Calculated properties

Compound & Space group & System & Functional & Remark & Result & experiment \\
\hline
Al3RhTi2 & Pmm2 & - & MACE-MPA-0 (machine-learned potential) & - & bulk modulus 138 GPa & - \\
ordered Sn0.5Ge0.5 & F-43m & (110) biaxial strain, ε∥ = -1.5%, ε⊥ = 0 & DFT-PBE & - & theoretical band gap 0.00 eV & - \\
WHf & P4/mmm & - & DFT-PBE & - & volume per atom 18.7 A^3/atom & - \\
C15 Laves phase Pd2Ba & - & - & WC+U & doubtful & electronic DOS in a window of about ±0.2 eV centered on the Fermi energy 0.221 states/eV per atom & - \\
Lu2YAlO6 & I4/m & - & DFT-PBEsol & - & theoretical minimum vertical band gap 2.971 eV & - \\
HfO2 & P42/nmc & +1% biaxial strain in the (110) plane & HSE06@PBE & - & theoretical band gap 6.48 eV & unstrained HfO2 (monoclinic, P21/c): band gap = 5.7 eV \\
perovskite TaSrNO2 & I4/mcm & - & DFT-PBE & doubtful: it includes the strain energy of another functional's geometry & E_f -2.36 eV/atom & - \\
CuSbBr4 & P2/m & - & DFT (LDA) & - & electron effective mass m* 0.32 m_e & - \\
SnTiBa2O6 & Pmm2 & under uniaxial strain of +0.8% in the [001] direction & DFT-r2SCAN & - & energy difference ΔE with respect to the unstrained lattice 0.353 meV atom⁻¹; σ (uniaxial, tension positive) 1.311 GPa & - \\
Al4NiCo2Mn & Cmmm & Cmmm ordered phase, 71% dissimilar pairs & SevenNet-l3i5 (machine-learned potential) & - & GH 72.47 GPa; modulus of elasticity (Hill average) 189.8 GPa; highest Gamma-point phonon wavenumber of the calculated cell 374.9 cm^-1; ΔE relative to the Pmmm configuration 4.040 meV atom⁻¹ & - \\
Ni2In-type NiFeGe & - & +0.8% equibiaxial strain in (11-20) & DFT (LDA) & - & electronic DOS in a window of about ±0.2 eV centered on the Fermi energy 1.129 states/eV per atom; spin polarisation of the electronic states near the Fermi level -51.15 %; maximum local spin moment 1.555 Bohr magnetons & - \\
Heusler Co2MnSb & - & - & DFT-PBEsol & - & maximum local spin moment 3.410 Bohr magnetons; Hill-averaged Poisson ratio 0.315; longitudinal wave velocity of the polycrystalline aggregate 5.465 km/s; transverse wave speed cT in a polycrystalline solid 2.843 km/s; Debye temperature ΘD from the average sound velocity 402.4 K & - \\
MgCu3O4 & Pm & - & SevenNet-l3i5 (machine-learned potential) & - & bulk modulus 89 GPa & - \\
barium zinc fluoride & Cmc2_1 & - & DFT-r2SCAN & - & E_f -3.41 eV/atom & - \\
Pt3FeCo4 & I4/mmm & - & PET-OMat-S (machine-learned potential) & - & elastic stiffness c44 120.6 GPa & - \\
monoclinic gallia & - & (001) biaxial strain, ε∥ = +4.5%, ε⊥ = 0 & revPBE & - & theoretical band gap 1.57 eV & unstrained Ga2O3 (C2/m): band gap = 4.9 eV (direct) \\
Pt2Cu3Al5 & P4/mmm & -0.75% biaxial strain in the (001) plane & DFT-PBE & - & volume per atom 13.9 A^3/atom & - \\
ZnAu2SiS4 & I-42m & at 4 GPa & DFT-r2SCAN & - & electron effective mass m* 0.16 m_e & - \\
TaSiC2 & P6_3mc & - & MACE-MPA-0 (machine-learned potential) & - & volume per atom 12.5 A^3/atom & - \\
B2 AlRh & Pm-3m & - & optB88-vdW & doubtful & electronic DOS in a window of about ±0.2 eV centered on the Fermi energy 0.285 states/eV per atom & - \\
Mn6ZnInC2 & P4/mmm & - & MACE-MPA-0 (machine-learned potential) & without LO-TO splitting & highest optical phonon frequency at Γ 568 cm^-1 & - \\
Ga2AlB2N5 & Imm2 & - & rVV10 & - & theoretical band gap 2.99 eV & - \\
ordered Sc0.75Ga0.25N & P4/mmm & - & PET-MAD-S 1.6 (machine-learned potential) & - & E_f -1.69 eV/atom & - \\
ordered Si0.5Sn0.5 & R3m & - & AM05 & - & theoretical band gap 0.00 eV & - \\
B3 magnesium monosulfide & - & under uniaxial strain of +1.5% in the [111] direction & HSE06@PBE & - & theoretical band gap 4.38 eV & - \\
layered hexagonal aluminium nitride & P6_3/mmc & P63/mmc starting geometry & PBE0@PBE & - & theoretical minimum vertical band gap 5.337 eV & AlN (F-43m): smallest direct gap = 5.93 eV (film, spectroscopic ellipsometry) \\
filled skutterudite Os4CaSb12 & Im-3 & - & DFT-PBE & - & electronic DOS in a window of about ±0.4 eV centered on the Fermi energy 0.526 states/eV per atom & - \\
ZrAlCN & P4/mmm & - & DFT-r2SCAN & - & electronic DOS in a window of about ±0.2 eV centered on the Fermi energy 0.225 states/eV per atom & - \\
Sb4S3Se3 & Pmc21 & +3.6% uniaxial strain along [001] & MACE-MPA-0+D3(BJ) (machine-learned potential) & - & volume per atom 26.1 A^3/atom & - \\
ilmenite sodium metaantimonate & - & -0.5% equibiaxial strain in (0001) & DFT (LDA) & - & energy difference ΔE with respect to the unstrained lattice 0.609 meV atom⁻¹; avg. in-plane stress (+ = tension) -1.503 GPa & - \\
TiZrSr2O6 & P4mm & - & DFT-PBE & - & E_f -3.19 eV/atom & - \\
ordered HgS0.5Te0.5 & R3m & - & Stillinger-Weber (force field) & - & elastic stiffness c44 16.15 GPa; Hill-averaged Poisson ratio 0.356; longitudinal wave velocity of the polycrystalline aggregate 3.004 km/s; transverse wave speed cT in a polycrystalline solid 1.418 km/s; Debye temperature ΘD from the average sound velocity 154.7 K & - \\